First-principles data

arsenic anhydride in C2/c, monoclinic, wavelength: 213, thickness: 1000, diameter: 30, bias: 2, gap: HSE06, bands: semilocal
functional: a photodiode's simulation (drift-diffusion, with HSE06's gap and AMSET on r2SCAN's bands)
photodiode cut-off frequency: 14.42 GHz
QE at 213 nm: 100 %
bandwidth-efficiency product: 14.42 GHz
J$_{sat}$: 1538.0 A/cm²

AuBa$_2$As in Cmcm, orthorhombic
functional: r2SCAN+rVV10
magnetic moment per atom: 0.00 μB/atom

LiAgTiO3 in C2/c
functional: HSE
remark: without LO-TO splitting
highest-frequency Γ mode without LO–TO splitting: 649 1/cm

CdTi$_2$C in P6$_3$/mmc, hexagonal
functional: GGA-PBEsol
volume: 14.5 Å³/atom

WO2 in P63/mmc
functional: HSE
theoretical minimum vertical gap between the valence and conduction bands: 2.29 eV

Al2H3F3 in R32, temperature: 300
functional: r²SCAN
lattice thermal conductivity κ$_L$ in the c direction at 300 K from the phonon BTE with the r2SCAN functional: 23.62 W/m·K

TmPdSn in Pnma
functional: r²SCAN
mass density: 10.22 g/cm3
E$_{compound}$ − E$_{competing}$ phases: 18 meV/atom
electronic density of states at the Fermi level N(E$_F$): 0.37 per eV per atom

ordered HgAs$_{0.5}$P$_{1.5}$ in P2$_1$, monoclinic, temperature: 600, bands: hse06, carriers: holes, doping: 19
functional: AMSET without the carriers' screening of phonons (r2SCAN's bands fitted to HSE06's, with spin-orbit coupling)
Seebeck coefficient calculated with AMSET at 600 K and a hole concentration of 10¹⁹ cm⁻³: 415 μV K⁻¹
peak thermoelectric power factor (PF) for holes calculated with AMSET at 600 K: 23.6 μW/(cm K²)
doping-optimised p-type AMSET power factor along the most favourable axis at 600 K: 29.6 μW/(cm K²)
ratio of the maximum p-type power factor along the best axis to the worst-axis power factor at the same carrier concentration (AMSET, 600 K): 1.7
peak p-type ZT at 600 K with an assumed lattice thermal conductivity: 0.88

Zn3AlSe4 in P-43m
functional: r²SCAN
rigidity modulus: 4 GPa
modulus of elasticity in tension: 13 GPa

TiIn$_2$Se$_5$ in P-1, triclinic, (011) surface plane
functional: r2SCAN+rVV10
remark: perhaps lowered by a distortion
surface energy σ: 0.37 J/m2

SrV$_2$O$_{10}$P$_2$ in Fdd2, orthorhombic
functional: r2SCAN+U
ΔH$_f$: -2.73 eV/atom

ordered W$_{0.5}$Mo$_{0.5}$O$_2$ in Cmmm, orthorhombic, temperature: 300
functional: Boltzmann equation in r2SCAN+U
remark: without scattering by spins
average lattice thermal conductivity at 300 K (r2SCAN+U): 40.9 W/m·K
lattice thermal conductivity along the least conductive direction at 300 K (BTE, r2SCAN+U): 26.75 W/m·K
lattice thermal conductivity anisotropy κ$_{max}$/κ$_{min}$ at 300 K (r2SCAN+U, BTE): 2.46

Ni$_2$Ag$_3$NaO$_6$ in R-3c, rhombohedral, temperature: 600, bands: hse06, carriers: electrons, doping: 19
functional: phonons at Γ and the response to a field (r2SCAN)
total (electronic + ionic) dielectric constant passed to AMSET: 15.6
effective polar optical phonon energy ħω_po: 36 meV

ordered Mg$_{0.5}$Cd$_{0.5}$S in P3m1, trigonal, temperature: 300
functional: Boltzmann equation in r2SCAN+rVV10
mean relative phonon linewidth at 300 K (dispersion-corrected r2SCAN): 1.0 %
fraction of the phonon thermal conductivity carried by interband tunneling at 300 K (r2SCAN BTE): 2.24 %

SnZnCu$_4$ in F-43m, cubic
functional: r²SCAN
volume: 13.7 Å³/atom

MoW$_2$S$_6$ in P3m1, trigonal
functional: r2SCAN+rVV10
rigidity modulus: 41 GPa
modulus of elasticity in tension: 100 GPa

NbAuCuAgTe$_4$ in P3m1, trigonal, temperature: 300
functional: Boltzmann equation in PET-MAD, on a structure that the potential relaxed and DFT didn't
orientationally averaged κ$_{ph}$ at T = 300 K from the BTE with MLIP force constants: 1.61 W/m·K
MLIP-BTE lattice thermal conductivity κ$_L$ in the best-conducting direction at 300 K: 1.63 W/m·K
lattice thermal conductivity along the least conductive direction at 300 K (BTE, machine-learned potential): 1.57 W/m·K
ratio of maximum to minimum directional lattice thermal conductivity at 300 K from the Boltzmann transport equation with a machine learning interatomic potential: 1.03
directionally averaged lattice thermal conductivity κ$_L$ of the isotopically pure crystal at 300 K from the phonon BTE with an ML potential: 1.62 W/m·K
MLIP-predicted mean relative line width of the phonon modes at 300 K from the Peierls-Boltzmann equation: 2.48 %

InAl₂BiSb₂ in P3m1
functional: r2SCAN+rVV10
volume: 31.8 Å³/atom

Li₂CuTaSe₄ in P-42m, temperature: 300
functional: HSE
HSE06 lattice thermal conductivity κ$_{lat}$ in the c direction at 300 K from the phonon Boltzmann equation: 6.68 W/m·K

ZnAgPS$_4$ in I-4, tetragonal
functional: TASK
TASK-calculated energy separation between the lowest direct gap and the fundamental gap: 0.00 eV

Ag$_4$Li$_2$Te$_3$ in P-3m1, trigonal, gap: HSE06
functional: r2SCAN+D4 with the gap of HSE06, with independent particles
thickness needed to block 193 nm light to OD 3: 52 nm
film RI at 193 nm: 1.50
extinction coefficient k of the film at 193 nm: 2.10

Be$_2$N$_5$H$_3$B$_4$F$_4$ in P3, trigonal
functional: HSE
remark: or more
maximum effective mass of holes over all directions with the HSE06 hybrid functional: 50 m0

TiF2 in P63/mmc
functional: optB86b-vdW
volume: 11.6 Å³/atom
expt.: TiF2 (Fm-3m): volume 11.42 Å³/atom (diffraction)

Ta$_3$GdO$_6$ in P6$_3$22, hexagonal, (11-21) surface plane
functional: r²SCAN
remark: may be polar
surface energy σ: 1.94 J/m2